{"compound": "Zr4N3", "space_group": "Cmmm, no. 65", "system": "(001)-plane biaxial strain: +2.4%", "method": "BLYP", "electronic DOS in a window of about ±0.2 eV centered on the Fermi energy [states/eV per atom]": 0.471}
{"compound": "Lu2IrCo", "space_group": "P4/mmm, no. 123", "method": "DFT (LDA)", "electronic DOS in a window of about ±0.2 eV centered on the Fermi energy [states/eV per atom]": 0.465, "⟨v_F⟩ [10⁵ m/s]": 3.554, "highest spin magnetic moment among all atomic sites [μB]": 0.000}
{"compound": "IrPtPd4Au2", "space_group": "I4/mmm, no. 139", "method": "DFT-r2SCAN", "remark": "doubtful: the average over energy may be far from the value at the Fermi level itself, and can even change the other way", "electronic DOS in a window of about ±0.2 eV centered on the Fermi energy [states/eV per atom]": 1.189}
{"compound": "Ni3Co7", "space_group": "C2/m", "method": "DFT-PBEsol", "electronic DOS in a window of about ±0.2 eV centered on the Fermi energy [states/eV per atom]": 1.060, "degree of spin polarisation around E_F [%]": -70.37, "highest spin magnetic moment among all atomic sites [μB]": 1.639}
{"compound": "Pd2AuCoSn4", "space_group": "P-3m1", "method": "DFT (LDA)", "electronic DOS in a window of about ±0.2 eV centered on the Fermi energy [states/eV per atom]": 0.593}
{"compound": "Sc6CSb", "space_group": "R-3, no. 148", "system": "keeping the Ti6CSb lattice", "method": "DFT-HSE06", "electronic DOS in a window of about ±0.2 eV centered on the Fermi energy [states/eV per atom]": 0.523}
{"compound": "Ti5MoRu4", "space_group": "P4/mmm, no. 123", "system": "[001], [110] shear strain component = +4.5%", "method": "DFT-PBEsol", "electronic DOS in a window of about ±0.2 eV centered on the Fermi energy [states/eV per atom]": 0.551, "strain energy E_s [meV/atom]": 7.127, "shear stress component [GPa]": 3.593}
{"compound": "BaAu2AlSn", "space_group": "P4/nmm, no. 129", "system": "at 1.5 GPa", "method": "AM05", "electronic DOS in a window of about ±0.2 eV centered on the Fermi energy [states/eV per atom]": 0.561}
{"compound": "Sc4InSnC2", "space_group": "P-6m2, no. 187", "system": "keeping the Ti4InSnC2 lattice", "method": "DFT-PBEsol", "electronic DOS in a window of about ±0.2 eV centered on the Fermi energy [states/eV per atom]": 0.459, "polycrystalline shear modulus in the Voigt-Reuss-Hill approximation [GPa]": 85.91, "Young's modulus (Voigt–Reuss–Hill average) [GPa]": 226.5, "elastic modulus C11 [GPa]": 302.0, "elastic modulus C12 [GPa]": 165.4, "elastic modulus C13 [GPa]": 141.3}
{"compound": "Li3PdGa3Sn2", "space_group": "P-62m, no. 189", "method": "mBEEF", "remark": "doubtful", "electronic DOS in a window of about ±0.2 eV centered on the Fermi energy [states/eV per atom]": 0.323}
{"compound": "CeCu2Si2", "space_group": "I4/mmm, no. 139", "method": "DFT-HSE06", "electronic DOS in a window of about ±0.2 eV centered on the Fermi energy [states/eV per atom]": 0.599}
{"compound": "IrPd3", "space_group": "Pm-3m, no. 221", "system": "keeping the IrRh3 lattice", "method": "SOGGA", "remark": "doubtful", "electronic DOS in a window of about ±0.2 eV centered on the Fermi energy [states/eV per atom]": 1.231, "⟨v_F⟩ [10⁵ m/s]": 3.521}
{"compound": "AuCu4In", "space_group": "Cmmm, no. 65", "system": "keeping the AuAg4In lattice", "method": "HLE17", "electronic DOS in a window of about ±0.2 eV centered on the Fermi energy [states/eV per atom]": 0.283}
{"compound": "NiTe2", "space_group": "P63/mmc, no. 194", "method": "DFT-r2SCAN", "electronic DOS in a window of about ±0.2 eV centered on the Fermi energy [states/eV per atom]": 0.530}
{"compound": "Pt3Al", "space_group": "Pm-3m, no. 221", "system": "(111)-plane biaxial strain: +1%", "method": "optB88-vdW", "electronic DOS in a window of about ±0.2 eV centered on the Fermi energy [states/eV per atom]": 0.725, "⟨v_F⟩ [10⁵ m/s]": 3.759, "strain energy E_s [meV/atom]": 3.356, "mean in-plane stress σ_∥ (positive = tensile) [GPa]": 3.471}
{"compound": "Sn6PdSe2", "space_group": "P-62m, no. 189", "method": "HSEsol", "electronic DOS in a window of about ±0.2 eV centered on the Fermi energy [states/eV per atom]": 0.350}
{"compound": "Mn4Fe2InGa", "space_group": "Pmmm, no. 47", "system": "keeping the Mn4Fe2AlGa lattice", "method": "vdW-DF-cx", "electronic DOS in a window of about ±0.2 eV centered on the Fermi energy [states/eV per atom]": 0.817, "degree of spin polarisation around E_F [%]": 3.80, "highest spin magnetic moment among all atomic sites [μB]": 2.054}
{"compound": "PtAgRu6", "space_group": "P4/mmm, no. 123", "method": "DFT-r2SCAN", "electronic DOS in a window of about ±0.2 eV centered on the Fermi energy [states/eV per atom]": 1.251}
{"compound": "Au4AgGa", "space_group": "Cmmm, no. 65", "system": "keeping the Au4CuGa lattice", "method": "DFT-r2SCAN", "electronic DOS in a window of about ±0.2 eV centered on the Fermi energy [states/eV per atom]": 0.300, "polycrystalline shear modulus in the Voigt-Reuss-Hill approximation [GPa]": 23.07, "Young's modulus (Voigt–Reuss–Hill average) [GPa]": 66.50, "VRH Poisson's ratio": 0.441, "longitudinal sound speed in the polycrystalline material [km s⁻¹]": 3.640, "v_t (polycrystal) [km s⁻¹]": 1.180}
{"compound": "MgPt4PdSb", "space_group": "P4/mmm, no. 123", "system": "(001)-plane biaxial strain: +1.5%", "method": "DFT-PBEsol", "electronic DOS in a window of about ±0.2 eV centered on the Fermi energy [states/eV per atom]": 0.395, "strain energy E_s [meV/atom]": 4.195, "mean in-plane stress σ_∥ (positive = tensile) [GPa]": 3.063}
{"compound": "YGe2", "space_group": "I41/amd, no. 141", "method": "BLYP", "electronic DOS in a window of about ±0.2 eV centered on the Fermi energy [states/eV per atom]": 0.347}
{"compound": "CsCl-type FeAl", "system": "[110] axis strained uniaxially by +2%", "method": "DFT-HSE06", "remark": "doubtful: the cells may be in different spin or electronic states, so their differences needn't come from the stated change", "electronic DOS in a window of about ±0.2 eV centered on the Fermi energy [states/eV per atom]": 0.316, "degree of spin polarisation around E_F [%]": -42.75, "highest spin magnetic moment among all atomic sites [μB]": 2.564, "experiment": "unstrained FeAl (Pm-3m): ordered moment 0 μB (for Fe)"}
{"compound": "TaSn2S4Se2", "space_group": "P3m1", "method": "HSE06+D3(BJ)", "electronic DOS in a window of about ±0.2 eV centered on the Fermi energy [states/eV per atom]": 0.191}
{"compound": "Nb7Ru", "space_group": "I4/mmm, no. 139", "method": "DFT-r2SCAN", "electronic DOS in a window of about ±0.2 eV centered on the Fermi energy [states/eV per atom]": 0.799, "polycrystalline shear modulus in the Voigt-Reuss-Hill approximation [GPa]": 60.86, "Young's modulus (Voigt–Reuss–Hill average) [GPa]": 165.3, "elastic modulus C11 [GPa]": 274.5, "elastic modulus C12 [GPa]": 178.9, "elastic modulus C13 [GPa]": 135.4}